DFT results

| formula | space group | case | theory | remark | result | experiment |
|---|---|---|---|---|---|---|
| tetragonal ZrAl2SrO6 | P4/mmm, No. 123 | - | DFT-PBE | - | harmonic mean of the directional hole effective masses 0.785 m0 | - |
| monoclinic Ni3CoSi8 | C2/m, No. 12 | +1% uniaxial strain along [010] | DFT-PBEsol | - | largest Ni–ligand distance in the first coordination shell 2.342 Å; average strain perpendicular to the loading direction -0.284 % | - |
| trigonal ordered Ta0.375Nb0.625N | P3m1, No. 156 | +1.5% biaxial strain in the (0001) plane | DFT-r2SCAN | - | density of states within about 0.4 eV of the Fermi energy 0.085 states/eV per atom; strain energy per atom 11.65 meV/atom; mean in-plane normal stress in the tension-positive convention 11.25 GPa | - |
| rock-salt BaS | Fm-3m | - | DFT-PBE | - | unit-cell edge length a 6.447 Å; ρ_calc 4.199 g/cm3; average distance from each atom to its closest neighbor 3.223 Å | a = 6.387 Å (rocksalt, literature experiment), density = 4.35 g/cm³ |
| tetragonal Cu4LiPAs2 | P4/mmm, No. 123 | at 12 GPa | DFT-PBEsol | - | unit-cell edge length a 3.352 Å; unit-cell edge length c 11.16 Å; ρ_calc 5.851 g/cm3; average distance from each atom to its closest neighbor 2.297 Å; minimum first-shell distance around As 2.270 Å; largest As–ligand distance in the first coordination shell 2.400 Å | - |
| monoclinic PtTiS2Se2 | P2/m, No. 10 | - | DFT-HSE06 | doubtful: the step to a band edge, which was taken from another method's bands, may not hold here | calculated min. direct gap 0.847 eV | - |
| monoclinic LiCsH4SO5 | Cm, No. 8 | -1.5% biaxial strain in the (001) plane | r2SCAN+rVV10 | - | conduction-band effective mass 1.07 m0 | - |
| rhombohedral ordered In0.75Ga0.25Sb | R3m, No. 160 | - | PET-OMat-S (machine-learned potential) | - | C44 15.91 GPa; νH 0.298; Vickers hardness HV from an empirical formula 2.709 GPa; longitudinal wave velocity of the polycrystalline aggregate 3.412 km s⁻¹; polycrystalline transverse sound velocity 1.831 km s⁻¹; Debye temperature from elastic constants 186.2 K | - |
| tetragonal ordered Sn0.25Si0.75 | P-4m2, No. 115 | -1.5% biaxial strain in the (001) plane | GFN1-xTB (tight binding) | - | strain energy per atom 3.541 meV/atom; mean in-plane normal stress in the tension-positive convention -1.613 GPa | - |
| ZrSi5C6 | P3m1 | - | DFT-PBE | doubtful | harmonic mean of the directional hole effective masses 1.836 m0 | - |
| BiMnSbTe4 | - | 2D sheet | DFT (LDA) | - | E_vac − E_VBM 4.65 eV | - |
| Zr2CSn MAX phase | P63/mmc | -0.75% biaxial strain in the (0001) plane | DFT-PBEsol | - | density of states within about 0.2 eV of the Fermi energy 0.402 states/eV per atom; strain energy per atom 1.468 meV/atom; mean in-plane normal stress in the tension-positive convention -1.729 GPa | - |
| monoclinic W3Ta2Ti | P2/m, No. 10 | +1.2% biaxial strain in the (100) plane | DFT-r2SCAN | - | calculated energy gap 0.00 eV | - |
| orthorhombic Ga2InAs3 | Imm2, No. 44 | +4.5% uniaxial strain along [001] | DFT-PBE | - | average volume per atom 26.0 Å³ per atom | - |
| orthorhombic SnCSi2O8 | Imm2, No. 44 | - | MACE-MPA-0+D3(BJ) (machine-learned potential) | without LO-TO splitting | highest-frequency Γ mode without LO–TO splitting 2388 cm-1 | - |
| orthorhombic K5PS4Cl2 | Amm2, No. 38 | on the lattice of Ag5PS4Cl2 | DFT-r2SCAN | - | conduction-band effective mass 0.91 m0 | - |